Computed values

We ran LDA on SrAu5 in P6/mmm and found that its mass per unit volume is 14.79 g/cc, its mean nearest-neighbour (NN) spacing is 2.841 angstrom, its a is 5.535 angstrom, its c-axis lattice parameter is 4.537 angstrom and its average distance from the Sr site to its 18 nearest neighbors is 3.451 angstrom. Experimentally, SrAu5 (P6/mmm) has a = 5.627, c = 4.616 Å (diffraction).

We ran GGA-PBEsol on HCoSe2 in Cmcm and found that its mass per unit volume is 5.624 g/cc, its mean nearest-neighbour (NN) spacing is 2.048 angstrom, its a is 3.553 angstrom, its b lattice parameter is 15.47 angstrom, its c-axis lattice parameter is 4.682 angstrom and its average distance from the Co site to its 6 nearest neighbors is 2.364 angstrom.

We ran rev-vdW-DF2 on InBiS2 in P3m1 (under 3 GPa) (remark: doubtful) and found that its mass per unit volume is 5.437 g/cc, its mean nearest-neighbour (NN) spacing is 2.675 angstrom, its d_min(S–first shell) is 2.547 angstrom, its distance from S to its farthest first-shell neighbor is 2.807 angstrom and its relative change in volume ΔV/V0 is -19.44 %.

When Rb4CrPtF12 in R-3m is calculated with GGA-PBE, the mass per unit volume is 3.985 g/cc, the mean nearest-neighbour (NN) spacing is 2.173 angstrom, the a is 6.219 angstrom, the c-axis lattice parameter is 30.48 angstrom and the average distance from the Rb site to its 12 nearest neighbors is 3.125 angstrom.

We ran GGA-PBEsol on Cd3Hg5S8 in P3m1 and found that its mass per unit volume is 6.561 g/cc, its mean nearest-neighbour (NN) spacing is 2.539 angstrom, its a is 4.152 angstrom, its c-axis lattice parameter is 27.07 angstrom and its average distance from the Hg site to its 4 nearest neighbors is 2.547 angstrom.

We ran GGA-PBE on In2PN in P4/mmm and found that its mass per unit volume is 6.547 g/cc, its mean nearest-neighbour (NN) spacing is 2.592 angstrom, its a is 3.665 angstrom, its c-axis lattice parameter is 5.184 angstrom and its average distance from the In site to its 6 nearest neighbors is 2.592 angstrom.

When Ta2N in R-3m is calculated with LDA, the mass per unit volume is 16.04 g/cc, the mean nearest-neighbour (NN) spacing is 2.163 angstrom, the a is 2.980 angstrom, the c-axis lattice parameter is 15.18 angstrom and the average distance from the Ta site to its 3 nearest neighbors is 2.163 angstrom. In the lab, Ta2N (hexagonal) shows a density of 15.78 g/cm³.

When Hf3N4 in I-43d (+0.8% biaxial strain in the (001) plane) is calculated with GGA-PBEsol, the mass per unit volume is 9.275 g/cc, the mean nearest-neighbour (NN) spacing is 2.039 angstrom, the d_min(N–first shell) is 2.039 angstrom, the distance from N to its farthest first-shell neighbor is 2.048 angstrom and the strain perpendicular to the (001) plane is -1.444 %. In the lab, unstrained Hf3N4 (cubic (c-Hf3N4), I-43d) shows a density of 13.06 g/cm³.

We ran GGA-PBE on In3Al3N5P in P3m1 and found that its mass per unit volume is 5.038 g/cc, its mean nearest-neighbour (NN) spacing is 2.064 angstrom, its a is 3.402 angstrom, its c-axis lattice parameter is 17.31 angstrom and its d_avg (In site to first-shell neighbours) is 2.153 angstrom.

When Nb2O5 in I4/mmm is calculated with LDA, the mass per unit volume is 3.414 g/cc, the mean nearest-neighbour (NN) spacing is 1.895 angstrom, the a is 5.196 angstrom, the c-axis lattice parameter is 9.576 angstrom and the average distance from the Nb site to its 5 nearest neighbors is 1.902 angstrom. As measured, Nb2O5 (monoclinic) has a density of 4.6 g/cm³.

When KFeBr4 in P4/mmm is calculated with r²SCAN, the mass per unit volume is 3.250 g/cc, the mean nearest-neighbour (NN) spacing is 2.748 angstrom, the a is 5.046 angstrom, the c-axis lattice parameter is 8.319 angstrom and the average distance from the K site to its 8 nearest neighbors is 3.934 angstrom.

We ran GGA-PBE on K6TaNbS16 in C2 and found that its mass per unit volume is 2.567 g/cc, its mean nearest-neighbour (NN) spacing is 2.411 angstrom, its a is 12.76 angstrom, its b lattice parameter is 8.233 angstrom, its c-axis lattice parameter is 12.76 angstrom and its angle between the a and c axes of the conventional cell is 99.64 deg.

We ran r²SCAN on perovskite KMgF3 in Pm-3m and found that its mass per unit volume is 3.169 g/cc, its mean nearest-neighbour (NN) spacing is 2.155 angstrom, its a is 3.981 angstrom and its average distance from the Mg site to its 6 nearest neighbors is 1.990 angstrom. In experiments on it, the density is 3.15 g/cm³ (perovskite) and a = 3.973 Å (perovskite).

We ran GGA-PBEsol on Ru2CoPdSi8 in R3m and found that its mass per unit volume is 5.695 g/cc, its mean nearest-neighbour (NN) spacing is 2.373 angstrom, its a is 3.786 angstrom, its c-axis lattice parameter is 41.73 angstrom and its average distance from the Pd site to its 8 nearest neighbors is 2.498 angstrom.

When Zr3WGe3Si5 in P2 is calculated with r²SCAN, the mass per unit volume is 6.950 g/cc, the mean nearest-neighbour (NN) spacing is 2.633 angstrom, the a is 5.039 angstrom, the b lattice parameter is 8.679 angstrom, the c-axis lattice parameter is 5.118 angstrom and the angle between the a and c axes of the conventional cell is 119.4 deg.

We ran GGA-PBE on BiMnO2S in P4mm and found that its mass per unit volume is 6.643 g/cc, its mean nearest-neighbour (NN) spacing is 2.147 angstrom, its a is 3.803 angstrom, its c-axis lattice parameter is 5.669 angstrom and its average distance from the Mn site to its 5 nearest neighbors is 2.054 angstrom.